DFT results

Q: What does PBEsol give for CaP2Zn2 (P-3m1) (-2% (0001) biaxial strain)?
A: The lattice constant a is 3.907 Å, the lattice constant c is 6.809 Å, the density is 4.295 g/cm³, the mean distance to the nearest neighbour is 2.472 Å, the shortest distance from Ca to its first shell of neighbours is 2.873 Å and the longest distance from Ca to its first shell of neighbours is 2.873 Å.
Experimentally, unstrained CaP2Zn2 (CaAl2Si2 type, P-3m1) has a = 4.038, c = 6.836 Å (X-ray diffraction).

Task: estimate the PBEsol result for Ba2O6SnZr (P4/mmm) (at 5 GPa).
Answer: lattice constant a 4.126 Å, lattice constant c 8.188 Å, density 6.916 g/cm³, mean distance to the nearest neighbour 2.219 Å and mean distance from the Zr site to its 6 nearest neighbours 2.063 Å

Q: What does PBE give for MgO3Zn2 (P3m1) (+1.5% (0001) biaxial strain)?
A: The lattice constant a is 3.344 Å, the lattice constant c is 15.49 Å, the density is 4.495 g/cm³, the mean distance to the nearest neighbour is 2.009 Å, the shortest distance from Mg to its first shell of neighbours is 2.001 Å and the longest distance from Mg to its first shell of neighbours is 2.008 Å.

Q: What does r2SCAN give for Br3CsCu (C222_1)?
A: The lattice constant a is 7.696 Å, the lattice constant b is 12.82 Å, the lattice constant c is 12.72 Å, the density is 4.616 g/cm³, the mean distance to the nearest neighbour is 2.668 Å and the shortest distance from Cu to its first shell of neighbours is 2.370 Å.
When it is measured, a = 7.666, b = 12.776, c = 12.653 Å (diffraction, on the paper's own axes).